When a sheet of GeP (-0.5% biaxial strain in its plane) is calculated with DFT (PBEsol), the electron affinity χ is 4.01 eV. When orthorhombic CuAlF4 (Cmmm, #65) is calculated with PBE+D3(BJ), the volume is 12.2 Å³/atom. When orthorhombic InOBr (Pmmn, #59) (uniaxial [010] strain of +3%) is calculated with vdW-DF-cx, the strain energy is 4.767 meV/atom and the tension-positive uniaxial stress is 2.290 GPa. We ran SevenNet-0 (machine-learned potential) on body-centered cubic Mo and found that its Hill-averaged shear modulus GH is 15.97 GPa, its VRH-averaged elastic modulus E is 46.93 GPa, its elastic stiffness coefficient c11 is 321.0 GPa, its elastic stiffness coefficient c12 is 217.3 GPa, its elastic stiffness coefficient c44 is 5.19 GPa and its Poisson's ratio νH in the Hill approximation is 0.469. In experiments on Mo (Im-3m), the shear modulus is 120 GPa (polycrystal, arc-cast), the Young's modulus is 320 GPa (bcc), the C11 is 460 GPa (single crystal, 293 K, ultrasonic), the C12 is 176 GPa (bcc, single crystal, 298 K), the C44 is 109.2 GPa (bcc, 298 K) and the Poisson's ratio is 0.31 (bcc, 298 K). We ran PET-OMat-S (machine-learned potential) on monoclinic Ir3Ni5Ge2Si6 (Pm, #6) (+2% biaxial strain in (001), no Poisson relaxation) and found that its strain energy is 12.71 meV/atom and its average in-plane normal stress (+ tensile, − compressive) is 7.143 GPa. We ran SevenNet-l3i5 (machine-learned potential) on hexagonal TiReSi (P-62m, #189) (uniaxial [0001] strain of +3%) (remark: without LO-TO splitting) and found that its highest-frequency Γ mode without LO–TO splitting is 362 1/cm. We ran DFT-LDA on α-MnTe (P6_3/mmc, #194) (-1% equibiaxial strain in (0001)) and found that its average Fermi velocity is 3.025 10⁵ m/s and its highest spin moment of any atom is 4.041 Bohr magnetons. Experimentally, unstrained MnTe (P63/mmc) has an ordered moment of 4.35 μB (single crystal, for Mn, single-crystal neutron diffraction at 90 K). When monoclinic Ge8SSe7 (Pm, #6) (-1.5% equibiaxial strain in (001)) is calculated with rev-vdW-DF2, the electron band mass is 0.21 m_e. When monoclinic La2Ir2Ga3Sb3 (Cm, #8) (+2% equibiaxial strain in (001)) is calculated with DFT (PBE), the average DOS within approximately ±0.2 eV of the Fermi level is 0.352 states/eV per atom, the strain energy is 6.641 meV/atom and the average in-plane normal stress (+ tensile, − compressive) is 2.364 GPa. We ran GW (G0W0@PBE) on trigonal InAlN2 (P3m1, #156) (uniaxial [0001] strain of -0.75%) and found that its calculated lowest direct bandgap is 1.793 eV. In the lab, Al0.5In0.5N (alloy, wurtzite, P63mc) shows an optical gap of 2.56 eV (film, sputtered on sapphire, degenerate n-type 10^20-10^21 cm-3, Burstein-Moss shifted). When trigonal TaNbN2 (P321, #150) (uniaxial [1-100] strain of +1.5%) is calculated with SevenNet-l3i5 (machine-learned potential), the volume is 11.8 Å³/atom. When orthorhombic NaCuO (Cmme, #67) (cell parameters taken from AgCuO) is calculated with DFT (PBE), the average ε∞ is 4.356. When rhombohedral HfWMoC2 (R3m, #160) is calculated with PET-OMat-S (machine-learned potential), the E_form is -0.27 eV atom⁻¹. When monoclinic Ti2MoCo (P2/m, #10) is calculated with DFT (PBEsol), the average DOS within approximately ±0.2 eV of the Fermi level is 0.968 states/eV per atom and the average Fermi velocity is 3.000 10⁵ m/s. When orthorhombic Ru2AsS (Pmm2, #25) is calculated with DFT (PBEsol), the average DOS within approximately ±0.2 eV of the Fermi level is 0.507 states/eV per atom and the average Fermi velocity is 3.660 10⁵ m/s. When tetragonal GeSb2Se4 (I-4m2, #119) is calculated with rVV10, the lattice parameter a is 5.799 angstrom, the c-axis lattice parameter is 11.45 angstrom, the mass per unit volume is 5.452 g/cm³, the average nearest-neighbor distance is 2.871 angstrom and the minimum nearest-neighbour distance for Ge is 2.835 angstrom. When In2Ga3AlN6 (Cm) is calculated with DFT (PBE), the volume is 12.9 Å³/atom. We ran SevenNet-l3i5 (machine-learned potential) on TiAlN2 (P-4m2) (remark: without LO-TO splitting) and found that its highest-frequency Γ mode without LO–TO splitting is 619 1/cm. We ran PBE+D3 on monoclinic Mg2ZnO3 (C2/m, #12) (-3% equibiaxial strain in (001)) and found that its calculated electronic band gap is 2.85 eV. When triclinic Ag2MgHgAs2S6 (P1, #1) (uniaxial [100] strain of -1.5%) is calculated with r2SCAN meta-GGA, the volume is 22.1 Å³/atom. When tetragonal Ba2ZrTiO6 (P4/mmm, #123) (-2% equibiaxial strain in (110)) is calculated with r2SCAN meta-GGA, the electron band mass is 0.67 m_e. We ran PET-OMAD-S+D3(BJ) (machine-learned potential) on rhombohedral Li2VBiO6 (R3, #146) and found that its volume is 10.5 Å³/atom. When monoclinic HfTiO4 (C2/m, #12) (uniaxial [010] strain of -1.5%) is calculated with DFT (PBE), the strain energy is 1.978 meV/atom and the tension-positive uniaxial stress is -3.349 GPa. When tetragonal LuNaSSe (I4_1md, #109) (uniaxial [110] strain of +1.5%, laterally clamped) is calculated with DFT (PBE), the directionally averaged hole effective mass (harmonic mean) is 0.536 m_e, the strain energy is 1.668 meV/atom and the tension-positive uniaxial stress is 1.523 GPa. When rhombohedral Zn4S2SeTe (R3m, #160) is calculated with DFT (PBEsol), the volume is 22.6 Å³/atom. When Na3ScF6 (P21/c) (+2% biaxial strain in the (001) plane) is calculated with r2SCAN meta-GGA, the calculated electronic band gap is 7.70 eV. We ran DFT (PBEsol) on orthorhombic W2RhCo5 (Amm2, #38) and found that its longest W–neighbour distance in the first coordination sphere is 2.642 angstrom. We ran PBE+D3(BJ) on hexagonal MoSeS (P-6m2, #187) and found that its volume is 18.5 Å³/atom. When tetragonal K2NaMnF6 (I4/mmm, #139) (-2.4% equibiaxial strain in (001)) is calculated with MACE-MPA-0 (machine-learned potential), the volume is 15.0 Å³/atom. We ran DFT (PBEsol) on rhombohedral Bi (R-3m, #166) and found that its volume is 34.4 Å³/atom. As measured, it has a volume of 35.38 Å³/atom (diffraction). When cubic SrF2 (Fm-3m, #225) (-1.2% equibiaxial strain in (110)) is calculated with DFT (PBEsol), the lowest zone-centre optic mode frequency (negative when imaginary) is 217.3 1/cm and the average ε∞ is 2.291. In the lab, unstrained SrF2 (fluorite, Fm-3m) shows an electronic permittivity of 2.07 (80 K). We ran HSE06@PBE on Hf3ZrS8 (Pmm2) and found that its calculated lowest direct bandgap is 1.824 eV.